First-principles data

* TaV3Pd4 in Pmm2: PBEsol cell volume per atom 14.4 Å3/atom
* CrTi2NbN4 in C2/m, #12: MACE-MPA-0 (machine-learned potential) cell volume per atom 9.6 Å3/atom
* Ga5N3O3 in Pmm2, #25: SevenNet-l3i5 (machine-learned potential) cell volume per atom 12.9 Å3/atom
* Ti2MoCo6Ni3 in R3m, #160: SevenNet-l3i5 (machine-learned potential) cell volume per atom 11.6 Å3/atom
* Li2NbF6 in P312, #149: MACE-MPA-0 (machine-learned potential) (remark: doubtful: it relaxed to a cell whose proportions differ from the given one's by over 8%) cell volume per atom 12.7 Å3/atom; vs measured: Li2NbF6 (P-31m): volume 10.95 Å³/atom (diffraction)
* C6H14Fe2N4O4S2 in P-1, #2: r2SCAN+D3(BJ) cell volume per atom 10.6 Å3/atom; vs measured: volume 11.21 Å³/atom (273 K, diffraction)
* ZnS in P63mc, +2% biaxial strain in the (0001) plane: PET-OMat-S (machine-learned potential) cell volume per atom 20.8 Å3/atom; vs measured: unstrained ZnS (16-layer polytype, P63mc): volume 19.78 Å³/atom (diffraction)
* C5FeO5 in C2/c: HSE06+D3 cell volume per atom 15.9 Å3/atom; vs measured: volume 16.01 Å³/atom (diffraction)